Calculated properties

When Na4IrO4 (space group I4/m) (-1.2% uniaxial strain along [110]) is calculated with DFT-LDA, the largest spin moment on one atom is 1.267 μB, the energy relative to the unstrained cell is 0.706 meV/atom and the uniaxial stress, positive in tension is -1.348 GPa.
When InGa3As2Sb2 (space group P3m1) (+1.6% biaxial strain in the (0001) plane) is calculated with PW91, the energy relative to the unstrained cell is 4.656 meV/atom and the mean in-plane stress, positive in tension is 1.604 GPa.
When MnCoNiGe (space group F-43m) is calculated with PET-OMat-S (machine-learned potential), the elastic constant C11 is 151.7 GPa, the elastic constant C12 is 168.3 GPa and the elastic constant C44 is 101.8 GPa.
We ran r2SCAN+rVV10 on the barium lanthanum nickel oxide Ba2LaNi3O7 (space group Pmmm) and found that its density of states within about 0.4 eV of the Fermi level is 0.327 states/eV per atom, its spin polarisation near the Fermi level is -44.12 % and its largest spin moment on one atom is 1.367 μB.
When La2AuAgAl6 (space group P4mm) (+2% uniaxial strain along [010]) is calculated with GGA-PBEsol, the density of states within about 0.2 eV of the Fermi level is 0.267 states/eV per atom, the energy relative to the unstrained cell is 2.795 meV/atom and the uniaxial stress, positive in tension is 2.227 GPa.
When the lithium lead oxide Li8PbO6 (space group R-3) (+1.6% uniaxial strain parallel to [0001]) is calculated with GGA-PBEsol, the volume is 9.3 Å³/atom. As measured, unstrained Li8PbO6 (R-3) has a volume of 9.24 Å³/atom (diffraction).
We ran GGA-PBE on the nickel tin phosphide Ni2SnP (space group Pnma) and found that its formation energy is -0.41 eV/atom.
When Li2TaNbO6 (space group Fm-3m) is calculated with WC, the computed smallest direct gap is 1.934 eV.